DFT results

compound  space group  system  functional  remark  computed smallest direct gap [eV]  expt.
GeMg₂O₆Ti  No. 146  uniaxially strained by +1% along [0001]  PBE+U  -  3.702  -
BrIOTa  -  nanosheet  DFT (PBE)  doubtful  0.981  -
In2AlP3  P3m1  -  DFT-LDA  -  1.194  -
Ge₃N₈Si₃  No. 146  +1.6% biaxial strain parallel to (0001)  HSE06@PBE  -  4.381  -
B1 HNa  -  -1% biaxial strain parallel to (001)  DFT (PBEsol)  -  4.543  -
h-BN  P63/mmc  -1% biaxial strain in the (0001) plane  GLLB-SC  -  6.481  BN (hexagonal (layered), P63/mmc): smallest direct gap 6.42 eV (film, 300 K, photocurrent excitation spectroscopy)
α-quartz SiO2  P3121  -1% uniaxial strain along [0001]  PBE0@PBE  -  8.766  unstrained SiO2 (P42/mnm): optical gap 8.75 eV (single crystal, 290 K, optical absorption threshold)
zincblende GaN  No. 216  -  HSE06@PBE  -  3.031  band gap 3.3 eV (zincblende, 0 K, direct)
WSe2  R3m  on the lattice of WS2  DFT-LDA  -  1.557  WSe2 (P63/mmc): smallest direct gap 1.69 eV (as the energy of the A exciton, extrapolated to 0 K, by reflectance contrast spectroscopy, on a flake 20 nm thick)
Mg₂O₅Zn₃  No. 44  -  DFT-LDA  -  1.409  Zn0.6Mg0.4O (alloy, wurtzite, P63mc): optical gap 4.35 eV (film, 298 K, approximate, excitonic absorption edge, barrier layers, optical transmittance)
AsO₈TaY₂  No. 8  -  HSE06 hybrid DFT  -  4.825  -
C₂SiTi  No. 156  +3% biaxial strain parallel to (0001)  HSE06 hybrid DFT  -  2.298  -
S₅Se₃Sn₄  No. 8  Cm configuration, 33% heteroatomic pairs  r2SCAN meta-GGA  -  0.926  SnS1.25Se0.75 (alloy, P-3m1): optical gap 1.71 eV (300 K, piezoreflectance)
MgO₈W₂Zn  No. 3  +1% biaxial strain parallel to (001)  DFT (PBE)  -  3.116  -
Cu₅Na₃O₄  No. 8  -2.4% (001) biaxial strain, out-of-plane dimension fixed  HSEsol  -  2.303  -
S₂SeSn₄Te  No. 6  -1.2% biaxial strain parallel to (001)  optB88-vdW  doubtful  0.797  -
Li3Sb  Fm-3m  -  DFT (PBE)  -  2.266  Li3Sb (Fm-3m): smallest direct gap 3.1 eV (film, optical)
GeSSb₂Te₃  -  nanosheet, uniaxial ΔL/L0 = -3% along the in-plane direction orthogonal to a shortest lattice vector  HSE03  -  0.491  -
GeTi  No. 216  -  HSE06 hybrid DFT  -  0.578  -
MgO₈Zn₇  No. 8  -  PBE+D3(BJ)  -  1.213  -
Hg₂Pb₃Te₆Zn  No. 156  -  r2SCAN meta-GGA  -  0.470  -
SSn  No. 186  using the PbS cell parameters  r²SCAN+rVV10  doubtful: the gap is so narrow that the bands may be crossed or inverted  0.787  unstrained SSn (orthorhombic, Pnma): smallest direct gap 1.3 eV
CdMgO₄Zn₂  No. 38  uniaxially strained by -1.6% along [010]  r2SCAN meta-GGA  -  1.166  -
GeLuNbO₈Si  No. 119  -  rVV10  -  2.974  -